DFT results

When CeMn2 in Fd-3m is calculated with r2SCAN meta-GGA, the volume is 19.7 Å3/atom.

When strontium molybdate(IV) (SrMoO3) in P2_1/m, no. 11 is calculated with r2SCAN+U, the volume is 12.8 Å3/atom.

We ran DFT (PBE) on CuAl2-type Zr2Fe and found that its volume is 18.7 Å3/atom. In experiments on it, the volume is 19.01 Å³/atom (diffraction).

When MnGe3O7 in R-3 is calculated with r2SCAN+U+rVV10, the volume is 10.9 Å3/atom.

We ran r2SCAN+D4 on mercury(II) bromide iodide (HgIBr) in Cm, no. 8 and found that its volume is 37.4 Å3/atom.

We ran DFT (PBE) on nickel trichloride (NiCl3) in Fdd2, no. 43 and found that its volume is 22.8 Å3/atom.

When Cs3RbO2 in P-3m1, no. 164 is calculated with r2SCAN+rVV10, the volume is 31.7 Å3/atom.

When Mg2CdZn2Te5 in I-4m2 is calculated with HSEsol, the volume is 31.1 Å3/atom.

We ran DFT (PBE) on LiFe2P2 in I4/mmm, no. 139 and found that its volume is 12.8 Å3/atom.

When double perovskite Sr2MnTeO6 in P2_1/c, no. 14 is calculated with r2SCAN meta-GGA, the volume is 12.9 Å3/atom.

When RbYZnTe3 in Cmcm, no. 63 is calculated with DFT (PBE), the volume is 35.8 Å3/atom.

We ran r2SCAN+U+rVV10 on RuMoCl6 in C2, no. 5 and found that its volume is 23.5 Å3/atom.

When Li10O3I4 in C2/m, no. 12 is calculated with DFT (PBE), the volume is 18.1 Å3/atom.

We ran r2SCAN meta-GGA on RbCaBi in Pnma and found that its volume is 39.9 Å3/atom.

When Cs4CrP2I2 in P2/m, no. 10 is calculated with r2SCAN+rVV10, the volume is 41.5 Å3/atom.

We ran HSE06+D3 on ScSiTe3 in R-3, no. 148 and found that its volume is 28.2 Å3/atom.

We ran r2SCAN+rVV10 on (H3O)KSO4 in Pna2_1, no. 33 and found that its volume is 11.3 Å3/atom.

We ran r2SCAN+rVV10 on ZrPH in P-6m2, no. 187 and found that its volume is 12.9 Å3/atom.

When Ra2Fe2OS2F2 in I4/mmm, no. 139 is calculated with r2SCAN meta-GGA, the volume is 19.0 Å3/atom.

We ran r2SCAN+D4 on TaI4Br in P4/n, no. 85 and found that its volume is 41.8 Å3/atom.

We ran r2SCAN meta-GGA on cubic perovskite calcium ferrate(IV) and found that its volume is 10.5 Å3/atom.

When CaCO3 in P213 is calculated with r2SCAN meta-GGA, the volume is 12.5 Å3/atom. As measured, CaCO3 (R-3c) has a volume of 12.24 Å³/atom (diffraction).

We ran DFT (PBE) on HfGeO4 in I41/amd and found that its volume is 11.9 Å3/atom. In experiments on HfGeO4 (I41/a), the volume is 10.34 Å³/atom (diffraction).

When RbMn2PTe in I4mm is calculated with r2SCAN meta-GGA, the volume is 26.8 Å3/atom.

When CsCrO3Br in C2/m, no. 12 is calculated with r2SCAN+U, the volume is 24.9 Å3/atom.

When Nb3SI7 in P3m1 is calculated with r2SCAN+D3, the volume is 30.8 Å3/atom.

We ran r2SCAN+U+rVV10 on MnAlBr5 in C2/c and found that its volume is 31.1 Å3/atom.

We ran DFT (PBE) on Li2AuGe in F-43m and found that its volume is 15.2 Å3/atom. Measurements on it find a volume of 14.68 Å³/atom (diffraction).

When Na7LiGe2O8 in P1 is calculated with r2SCAN meta-GGA, the volume is 12.9 Å3/atom.

When Na3GdF6 in R-3, no. 148 is calculated with r2SCAN+rVV10, the volume is 15.2 Å3/atom.

When TiSi2O6 in C2/c, no. 15 is calculated with r2SCANh, the volume is 13.9 Å3/atom.

We ran r2SCAN+U on potassium orthovanadate (K3VO4) in Pnma, no. 62 (without spin polarization) and found that its volume is 17.4 Å3/atom. Measurements on K3VO4 (I-42m) find a volume of 17.82 Å³/atom (diffraction).